DFT results

Within MS2, GeSc$_{2}$S$_{4}$ [Cccm] (remark: doubtful: it includes the strain energy of another functional's geometry) is found to have a ΔE relative to the I$\bar{4}$m2 configuration of 14.38 meV per atom.

Within DFT (LDA), Cu3AsS3Se [Cm] (-2.25% biaxial strain in the (010) plane) is found to have a D(E) averaged from about 0.2 eV below to about 0.2 eV above E$_{F}$ of 0.151 states/eV per atom.

Within hybrid DFT (HSE06), Pt2ZnGe2 [P-3m1] (at 6 GPa) is found to have a cell volume per atom of 16.2 Å³ per atom.

Within DFT-PBEsol, RhPd$_{3}$ [Pmmn] is found to have a spin polarization around the Fermi energy of -9.01 % and a maximum spin magnetic moment on a single atom of 0.962 μ_B.

Ru$_{4}$IrRh$_{3}$Co$_{6}$ [Pm] was studied in DFT-PBEsol, where its D(E) averaged from about 0.4 eV below to about 0.4 eV above E$_{F}$ equals 1.232 states/eV per atom, its spin polarization around the Fermi energy equals -22.48 % and its maximum spin magnetic moment on a single atom equals 1.807 μ_B.

Experimentally, C30H12O4 (P-1) has an optical gap of 2.2 eV (film, UV-vis absorption onset). Within HSE06+D3(BJ), C$_{30}$H$_{12}$O$_{4}$ [P$\bar{1}$] (at p = 6 GPa) is found to have a calculated bandgap energy of 1.53 eV.

C$_{4}$H$_{8}$N$_{2}$O$_{2}$Se [P$\bar{1}$] (ε_[010] = +3%, uniaxial) was studied in r2SCAN+rVV10 (remark: doubtful), where its electron effective mass m* equals 3.85 m0.

VRhCoPd [Pmmm] was studied in DFT (r2SCAN) (remark: doubtful), where its D(E) averaged from about 0.2 eV below to about 0.2 eV above E$_{F}$ equals 0.622 states/eV per atom, its average band velocity magnitude at E$_{F}$ equals 3.456 10⁵ m/s, its spin polarization around the Fermi energy equals -82.03 % and its maximum spin magnetic moment on a single atom equals 1.782 μ_B.

Within rev-vdW-DF2, PtSSe [P3m1] is found to have a D(E) averaged from about 0.4 eV below to about 0.4 eV above E$_{F}$ of 0.262 states/eV per atom.

Zr$_{3}$S$_{4}$Te$_{2}$ [C2/m] was studied in HSE06+D3(BJ), where its enthalpy of formation equals -1.56 eV atom⁻¹.

Within MS2, CO$_{2}$ [P4$_{2}$/mnm] (at p = 1.5 GPa) (remark: doubtful) is found to have a harmonic mean of the directional hole effective masses of 2.530 m0.

Within rev-vdW-DF2, LiGeBiTe3 [P3m1] is found to have a cell volume per atom of 29.7 Å³ per atom.

Within DFT (LDA), Ne [Im-3m] (+1% biaxial strain in the (001) plane) is found to have a cell volume per atom of 14.0 Å³ per atom.

Within DFT-PBEsol, MgHgZnTe3 [Imm2] is found to have a harmonic mean of the directional hole effective masses of 0.168 m0.

Experiment gives unstrained ZnTe (phase not stated) an electron mass of 0.122 m_e (3.5 K, cyclotron resonance). Within DFT-PBEsol, wurtzite ZnTe [P63mc] (+3% biaxial strain in the (11-20) plane) is found to have an electron effective mass m* of 0.08 m0.

Within PET-OMat-S (machine-learned potential), Nb$_{3}$Mn$_{2}$Ag [P4/mmm] is found to have a cell volume per atom of 15.8 Å³ per atom.